Calculated properties

Compound & Symmetry & System & Theory & Remark & Result & experiment \\
\hline
rocksalt TiN & - & -0.75% biaxial strain in the (001) plane & DFT-PBEsol & - & average volume per atom 9.2 Å³/atom & unstrained TiN (Fm-3m): volume = 9.51 Å³/atom (diffraction) \\
L12 ZrAl3 & Pm-3m & - & DFT-r2SCAN & - & c44 82.45 GPa; Hill-averaged Poisson ratio 0.227; polycrystalline longitudinal elastic wave velocity vl 7.088 km/s; transverse acoustic velocity vT in polycrystalline form 4.215 km/s; Debye temperature derived from elastic moduli 540.2 K & ZrAl3 (I4/mmm): Poisson's ratio = 0.19 (single crystal), Debye temperature = 575 K (from elastic constants, from measured room-temperature elastic constants) \\
SrCdO2 & P4/mmm & - & DFT-PBEsol & - & average volume per atom 14.9 Å³/atom & - \\
Ge2Si & I-4m2 & +1% biaxial strain in the (110) plane & rev-vdW-DF2 & without LO-TO splitting & highest optical phonon frequency at Γ 385 cm^-1 & - \\
Li2H2OS & Pm & - & HSE06@PBE & - & calculated direct band gap 4.604 eV & - \\
SrPb2V6O18 & R3m & - & PBE+U & - & ΔHf -2.33 eV/atom & - \\
ordered Mg0.5Zn0.5O & R3m & -3% biaxial strain in the (0001) plane & rigid-ion Morse (force field) & - & E_strain 16.34 meV per atom; mean biaxial stress (tension positive) -7.556 GPa & - \\
ordered GaTe0.5Se0.5 & P6_3mc & - & rSCAN & - & calculated bandgap energy 0.88 eV & GaTe0.5Se0.5 (alloy, monoclinic, C2/m): band gap = 1.8 eV (nanostructure, photoluminescence) \\
ZnGe3O7 & C2 & - & DFT-r2SCAN & - & average volume per atom 11.1 Å³/atom & - \\
Cd7Sn & P4/mmm & +4.5% shear strain between [001] and [100] & DFT-r2SCAN & - & average nearest-neighbour interatomic distance 3.085 Å; shortest Sn–neighbor distance in the first coordination shell 3.143 Å; maximum first-shell Sn–neighbour separation r_max 3.338 Å & - \\
Cd2ZnS2Se & Cm & - & DFT (LDA) & - & ΔHf -0.68 eV/atom & - \\
Mg6S4TeSe & R3 & - & MACE-MPA-0 (machine-learned potential) & without LO-TO splitting & highest optical phonon frequency at Γ 326 cm^-1 & - \\
Sn2SiGe3 & P3m1 & -1.5% biaxial strain in the (0001) plane & PET-OMAD-S (machine-learned potential) & - & E_strain 4.583 meV per atom; mean biaxial stress (tension positive) -1.902 GPa & - \\
ScGa3Al2As6 & P3m1 & - & DFT-PBEsol & doubtful & electron effective mass m* 0.51 m0 & - \\
Zr3Ag3Hg2 & Pmm2 & - & DFT-r2SCAN & - & ΔHf 0.00 eV/atom & - \\
sudburyite (PdSb) & - & at 4 GPa & WC & - & density of states N(E) averaged over approximately EF ± 0.2 eV 0.445 states/eV per atom; average electron speed at the Fermi level 7.647 10⁵ m/s & - \\
CdSc2PbO6 & P-6m2 & - & MACE-MPA-0 (machine-learned potential) & - & min. optical phonon freq. at Γ (imag. as negative) -178.2 cm^-1 & - \\
InCrO3 & R3c & +2% biaxial strain in the (10-10) plane & DFT-PBE & - & c lattice constant 14.13 Å; crystal density 6.192 g/cm3; average nearest-neighbour interatomic distance 2.029 Å; shortest O–neighbor distance in the first coordination shell 1.993 Å; maximum first-shell O–neighbour separation r_max 2.310 Å; perpendicular strain ε⊥ along the (10-10) normal -1.631 % & - \\
PdAu & R-3m & - & TPSS & doubtful & density of states N(E) averaged over approximately EF ± 0.2 eV 0.622 states/eV per atom & - \\
MgZnSn4O10 & Amm2 & - & DFT-r2SCAN & - & average volume per atom 13.0 Å³/atom & - \\
Ta3Mn3Sn2 & P-6m2 & - & MACE-MPA-0 (machine-learned potential) & - & shear modulus (VRH average) 33.87 GPa; polycrystalline Young's modulus (Hill) 91.92 GPa; c11 171.6 GPa; c12 107.2 GPa; c13 61.45 GPa; c33 167.2 GPa & - \\
WC-type HfN & - & - & AM05 & - & DOS at EF 0.885 states/eV per atom; average electron speed at the Fermi level 3.205 10⁵ m/s & - \\
FeVO4 & Cmmm & - & DFT-PBEsol & - & average volume per atom 9.1 Å³/atom & FeVO4 (Cmcm): volume = 11.86 Å³/atom (diffraction) \\
rocksalt LaBi & - & on the lattice of LaSb & PET-MAD-S 1.6 (machine-learned potential) & - & shear modulus (VRH average) 25.83 GPa; polycrystalline Young's modulus (Hill) 65.14 GPa; c11 119.0 GPa; c12 8.57 GPa; c44 14.68 GPa & - \\
SnAsBr & P3m1 & - & HSE06@PBE & - & calculated direct band gap 1.456 eV & - \\
ordered Cd0.75Hg0.25S & P3m1 & +1% uniaxial strain along [11-20] & MACE-MPA-0+D3(BJ) (machine-learned potential) & - & average volume per atom 25.6 Å³/atom & - \\
AlB2N2P & P3m1 & - & DFT-PBEsol & - & min. optical phonon freq. at Γ (imag. as negative) 197.1 cm^-1 & - \\
W3MoSe6Te2 & Pmm2 & +5.4% shear strain between [010] and [001] & DFT (LDA) & - & orientationally averaged effective hole mass (harmonic average) 0.971 m0 & - \\
Li4BaN2 & I4_1/amd & +0.5% biaxial strain in the (110) plane & DFT-PBEsol & - & lattice constant a 3.834 Å; c lattice constant 28.17 Å; crystal density 3.098 g/cm3; average nearest-neighbour interatomic distance 2.097 Å; shortest Li–neighbor distance in the first coordination shell 1.921 Å; maximum first-shell Li–neighbour separation r_max 2.259 Å & - \\
BiFeTa2O8 & Cm & +2% uniaxial strain along [010] & DFT-PBEsol & - & largest local magnetic moment (spin contribution) 3.975 μB; E_strain 4.311 meV per atom; uniaxial stress (tension positive) 5.639 GPa & - \\
ordered Si2.5Ge0.5N4 & Pm & +3% biaxial strain in the (001) plane, other dimensions held & DFT-PBE & - & calculated direct band gap 3.542 eV & - \\
CuSO4 & F-43m & - & DFT-PBE & - & ΔHf -0.90 eV/atom & CuSO4 (chalcocyanite, Pnma): formation enthalpy = -771.4 kJ/mol (298.15 K) \\